Computed values

Formula & Symmetry & System & Functional & Remark & Result & experiment \\
\hline
rock-salt europium selenide & - & - & HSE06+D3 & - & net magnetization 3.50 μB/atom & saturation moment per atom = 3.5 μB (rock salt, 0 K, saturation magnetisation) \\
phenakite (beryllium silicate) & - & - & RPBE & - & total (electronic + ionic) dielectric constant 6.4 & static permittivity = 6.21 (phenacite, single crystal, at 1 MHz, average over directions, two-terminal with edge corrections) \\
Tm2CdS4 & Fd-3m & on the r2SCAN structure & G0W0 from HSE06 & 4f levels left out & computed bandgap energy 2.99 eV & band gap = 2.4 eV (spinel) \\
BaCuSeF & No. 129 & - & optB88-vdW & - & lattice parameter a 4.250 Å; lattice parameter c 9.109 Å & a = 4.239, c = 9.122 Å \\